First-principles data

We ran GGA-PBEsol on Ru1 Ta5 in Cmmm, #65 (uniaxial strain ε = +1.5% along [100]) and found that its cell volume per atom is 16.9 Å3/atom.

When Ga1 N1 Ti2 in R-3m, #166 is calculated with r²SCAN, the cell volume per atom is 12.9 Å3/atom.

When S5 Ti4 in I4/m, #87 is calculated with GFN1-xTB (tight binding), the cell volume per atom is 17.2 Å3/atom.

When Ag1 Al2 Ta1 in P4/mmm, #123 is calculated with DFT-LDA, the cell volume per atom is 15.7 Å3/atom.

We ran r2SCAN+rVV10 on WMo2Se2Te4 in P-6m2 (-3% biaxial strain in the (0001) plane) and found that its cell volume per atom is 23.5 Å3/atom.

In experiments on unstrained ScCuO2 (R-3m), the volume is 12.75 Å³/atom (diffraction). We ran GGA-PBEsol on 3R-ScCuO2 (+0.5% (11-20) biaxial strain) and found that its cell volume per atom is 12.6 Å3/atom.

We ran GGA-PBEsol on ordered Ga0.5Al0.5N in P3m1, #156 and found that its cell volume per atom is 10.9 Å3/atom.

We ran AM05 on Au2 Ca1 Sb2 Sr1 in Cm, #8 and found that its cell volume per atom is 26.8 Å3/atom.

We ran r²SCAN on Ca1 H4 Pt1 in Immm, #71 and found that its cell volume per atom is 10.8 Å3/atom.

We ran PET-OMAD-S (machine-learned potential) on Al2 In3 P4 Sb1 in Imm2, #44 and found that its cell volume per atom is 24.9 Å3/atom.

When Pd1 Se1 Te1 in P3m1, #156 is calculated with r²SCAN, the cell volume per atom is 22.5 Å3/atom.

As measured, BaS (Fm-3m) has a volume of 32.58 Å³/atom (diffraction). We ran GGA-PBEsol on BaS in P63/mmc and found that its cell volume per atom is 31.1 Å3/atom.

We ran vdW-DF-cx on Al1 Nb2 in P63/mmc, #194 and found that its cell volume per atom is 17.1 Å3/atom.

When ordered Ga0.75Al0.25N in P3m1, #156 (-1.2% (0001) biaxial strain) is calculated with r²SCAN, the cell volume per atom is 11.0 Å3/atom.

When Ag2HgCl2Br2 in C2 is calculated with r²SCAN, the cell volume per atom is 29.8 Å3/atom.

We ran r²SCAN on Ba1 K2 Mo2 O8 in R-3m, #166 (uniaxial strain ε = +1% along [1-100]) and found that its cell volume per atom is 17.2 Å3/atom.